Crystal, Symmetry, Case, experiment, Method, Remark, Result
cubic Nb3Sn, Pm-3m, -0.5% biaxial strain parallel to (111), "unstrained Nb3Sn (A15, Pm-3n): band gap = 0 eV (a metal, no gap)", r2SCAN meta-GGA, -, calculated energy band gap 0.00 eV
orthorhombic Zr3Ta3In4, Amm2, -, -, DFT (PBE), -, N(E) within ~0.2 eV of EF 0.806 states/eV per atom
trigonal W2Mo2S7Se, P3m1, -2% biaxial strain parallel to (0001), -, PBE+D3(BJ), -, electron effective mass m* 0.54 mₑ
monoclinic TiSnS2Se2, P2/m, -, -, optB88-vdW, -, N(E) within ~0.2 eV of EF 0.286 states/eV per atom
cubic Sr2TiFeO6, Fm-3m, "+3% strain along [110], no Poisson relaxation", -, DFT (PBEsol), doubtful, N(E) within ~0.2 eV of EF 0.339 states/eV per atom; spin polarisation in the vicinity of the Fermi level -95.05 %; highest spin moment of any atom 1.573 μ_B; E(ε) − E(0) 10.01 meV per atom; uniaxial stress σ (positive in tension) 9.455 GPa
rhombohedral Sc2GaAlO6, R3, -, -, SevenNet-0 (machine-learned potential), -, heat of formation -2.98 eV atom⁻¹
trigonal AlBNAs, P3m1, -, -, DFT-LDA, -, compression modulus 156 GPa
cubic Ta3Ni2Si, Fd-3m, at p = 10 GPa, -, DFT (PBEsol), "doubtful: the average over energy may be far from the value at the Fermi level itself, and can even change the other way", N(E) within ~0.4 eV of EF 0.825 states/eV per atom
hexagonal InGaSSe, P-6m2, -, -, PET-OMat-S+D3(BJ) (machine-learned potential), -, G_Hill 16.18 GPa; VRH-averaged elastic modulus E 41.08 GPa; C11 78.79 GPa; C12 24.88 GPa; C13 11.45 GPa; C33 37.01 GPa
alpha-PtO2, P-3m1, +1.2% biaxial strain parallel to (0001), "PtO2 (P-3m1): band gap = 1.8 eV (nanostructure, quoted from Jin et al.)", r2SCAN meta-GGA, -, calculated energy band gap 1.51 eV
VW2N3, Amm2, +4.5% shear strain between [010] and [100], -, PET-MAD-S 1.6 (machine-learned potential), -, E(ε) − E(0) 8.558 meV per atom; shear stress σs 6.257 GPa
tetragonal Pb2FeNbO6, P4/mmm, +1.2% biaxial strain parallel to (001), -, CHGNet 0.3.0 (machine-learned potential), not the ground state, atomic volume 13.5 Å3/atom